Calculated properties

Na2PdCl5 [P-1], spin-restricted | DFT (r2SCAN) | volume 24.6 Å³ per atom
CsMnO2 [I-4] | r²SCAN+U | volume 18.9 Å³ per atom
V5Si3B [P63/mcm] | DFT (r2SCAN) | volume 11.9 Å³ per atom
K2PtPb [Cmcm] | DFT-PBE | volume 34.4 Å³ per atom
Cs2LiCoCl6 [P-3m1] | DFT (r2SCAN) | volume 26.6 Å³ per atom
Ta3PdS [P4/nmm] | DFT-PBE | volume 17.7 Å³ per atom
PrSiB3 [I-4m2], no spin | DFT-PBE | volume 13.3 Å³ per atom
MgMnInTe3 [P3m1] | r²SCAN+rVV10 | volume 33.1 Å³ per atom
(SeCl3)(SO3Cl) [P-3] | r²SCAN+D4 | volume 22.3 Å³ per atom
NaLi(BF4)2 [I-4] | DFT (r2SCAN) | volume 10.2 Å³ per atom
TlAlTe2 [C2], spin-restricted | DFT (r2SCAN) | volume 35.7 Å³ per atom
FeNiGe [Cmcm] | DFT (r2SCAN) | volume 12.4 Å³ per atom
IrSi3P3 [Cmc21] | DFT (r2SCAN) | volume 16.8 Å³ per atom
Mn4CrS5 [C2221] | r²SCAN+rVV10 | volume 20.7 Å³ per atom
cubic Sr2NiMoO6 | r²SCAN+U | volume 12.2 Å³ per atom; vs lab value: Sr2NiMoO6 (I4/m): volume 12.16 Å³/atom (diffraction)
TlCu2InSe4 [I-4] | r²SCAN+rVV10 | volume 24.7 Å³ per atom